DFT results

When RbKZnGe in Amm2 is calculated with AM05, the volume is 32.6 Å³ per atom. We ran PET-OMat-S (machine-learned potential) on monoclinic ZrTl<sub>2</sub>Br<sub>6</sub> in C2/m, no. 12 and found that its volume is 36.7 Å³ per atom. We ran SevenNet-l3i5 (machine-learned potential) on chalcopyrite GaAgS<sub>2</sub> in I-42d, no. 122 and found that its volume is 22.2 Å³ per atom. Measurements on GaAgS2 (I-42d) find a volume of 21.30 Å³/atom (diffraction). When monoclinic PtRb<sub>4</sub>AsP in C2/m, no. 12 is calculated with DFT-PBEsol, the volume is 37.8 Å³ per atom. We ran CHGNet 0.3.0 (machine-learned potential) on orthorhombic Pb<sub>3</sub>SnRh<sub>2</sub> in Fmm2, no. 42 and found that its volume is 22.6 Å³ per atom. When orthorhombic Sn<sub>2</sub>Pb<sub>2</sub>SeS<sub>3</sub> in Cmmm, no. 65 is calculated with PET-OMAD-S (machine-learned potential), the volume is 25.4 Å³ per atom. When tetragonal WUN<sub>4</sub> in P4/mmm, no. 123 is calculated with DFT-HSE06, the volume is 10.7 Å³ per atom. When monoclinic MoV<sub>9</sub> in C2/m, no. 12 is calculated with PET-MAD-S 1.6 (machine-learned potential), the volume is 13.7 Å³ per atom.